Simulation summary

A neutral tellurium self-interstitial in WTaSe3Te (space group P3m1) (24-site supercell) was studied in r2SCAN+rVV10, where its mean density of states in a window of roughly ±0.4 eV centred on E_F equals 0.265 states/eV per atom.
The (11-20) surface of ZnSiP2 (space group P3m1) (3.8 Å film) was studied in GGA-PBE, where its CBM depth below vacuum equals 4.21 eV.
An ultrathin sheet of Mg4CaZnCl12 was studied in GGA-PBE (remark: doubtful: it includes the strain energy of another functional's geometry), where its mixing energy relative to isostructural Mg2CaCl6 and Mg2ZnCl6 sheets equals 1.291 meV/atom.
the CoNi (11-20) surface (space group P-6m2) (8.6 Å thin film) was studied in DFT-LDA (remark: doubtful: it includes the strain energy of another functional's geometry), where its surface energy equals 3.15 J/m^2.
Lanthanum on the barium site in BaPd2P2 (space group P4/mmm) (x_La = 25%) was studied in GGA-PBE, where its a-axis length equals 4.262 Å, its c-axis lattice parameter equals 5.577 Å, its average distance from the impurity site to the 16 nearest atoms equals 3.424 Å and its volume change per atom equals -3.748 %.
The (100) surface of HfO2 (space group Pca21) (10.4 Å film) was studied in GGA-PBEsol, where its ionization potential (IP) equals 7.21 eV.
Within GGA-PBEsol, Al2In2GaAs2Sb3 (space group Pm) is found to have a calculated electronic band gap of 0.00 eV.
MoCoNiCu (space group I-4m2) was studied in GGA-PBE, where its mean density of states in a window of roughly ±0.2 eV centred on E_F equals 0.819 states/eV per atom and its mean Fermi velocity ⟨v_F⟩ equals 2.733 10⁵ m/s.
Within GGA-PBE, BiSb3S2Te4 (space group Cm) is found to have a cell volume per atom of 32.8 Å3/atom.
Within HSEsol, the MgZn2O3 (11-20) surface (space group P3m1) (4.9 Å thin film) is found to have a calculated min. direct gap of 3.493 eV. Measurements on MgZn2O3 (alloy, P63mc) find a band gap of 3.99 eV (film, optical transmission).
Within GGA-PBE, the ZrTiGe2 (11-20) surface (space group P-6m2) (7.9 Å thin film) is found to have an E_vac − E_F of 4.13 eV.
Within DFT-LDA, YSc2AlN4 (space group Pmmm) is found to have an a-axis length of 3.113 Å, a lattice parameter b of 4.559 Å, a c-axis lattice parameter of 6.248 Å, a mass density of 4.903 g cm⁻³, a nearest-neighbor distance averaged over all atoms of 2.157 Å and an average distance from Al to its 6 nearest neighbors of 2.148 Å.
Hf3Ge2SiN8 (space group C2/m) was studied in DFT-LDA (remark: doubtful: it includes the strain energy of another functional's geometry), where its formation enthalpy equals -1.31 eV per atom.
hcp Co (space group P63/mmc) was studied in PBE+D2, where its mean density of states in a window of roughly ±0.2 eV centred on E_F equals 0.823 states/eV per atom, its spin polarization P close to the Fermi level equals -63.60 % and its maximum site-projected spin moment equals 1.656 μB. As measured, it has an ordered moment of 1.71 μB (powder, for Co).
Within PET-OMat-S (machine-learned potential), HfGeSi4N8 (space group Pm) is found to have a maximum zone-centre vibrational frequency of the computational cell of 1053 cm-1.
Within r²SCAN, the Ta2Ga3 (100) surface (space group P4/m) (22.1 Å thin film) (remark: doubtful: it includes the strain energy of another functional's geometry) is found to have a surface energy of 1.92 J/m^2.
Within r²SCAN, hafnium on the tantalum site in YTaSi2 (space group Pmc2_1) (x_Hf = 12.5%) is found to have a mean density of states in a window of roughly ±0.4 eV centred on E_F of 0.310 states/eV per atom.
Within r²SCAN, a neutral Mo vacancy (site 2 of 2) in W2Mo3 (space group C2/m) (25-atom cell, W-rich) (remark: doubtful: it includes the strain energy of another functional's geometry) is found to have a ΔE_f of 3.17 eV.
Within GGA-PBEsol, Cs2ZnS2O6 (space group R-3m) is found to have an a-axis length of 5.410 Å, a c-axis lattice parameter of 21.47 Å, a mass density of 4.498 g cm⁻³, a nearest-neighbor distance averaged over all atoms of 1.875 Å and an average distance from Cs to its 16 nearest neighbors of 3.389 Å.
Within GGA-PBE, a neutral interstitial hydrogen atom in hcp ruthenium (36-site supercell) is found to have a mean density of states in a window of roughly ±0.4 eV centred on E_F of 0.814 states/eV per atom.
Within GGA-PBE, the neutral bismuth vacancy in a sheet of BiSbTe3 (20-site supercell) (remark: doubtful) is found to have an E_vac − E_F of 5.19 eV.
Within r²SCAN, the TaNb3AsP3 (010) surface (space group Cm) (6.7 Å thin film) is found to have a mean density of states in a window of roughly ±0.2 eV centred on E_F of 0.535 states/eV per atom.
Within GGA-PBE, the Si2CGe (11-20) surface (space group R3m) (5.3 Å thin film) is found to have a mean density of states in a window of roughly ±0.2 eV centred on E_F of 0.466 states/eV per atom.
WSeTe (space group Pnma) was studied in PBE+D3(BJ), where its cell volume per atom equals 22.4 Å3/atom.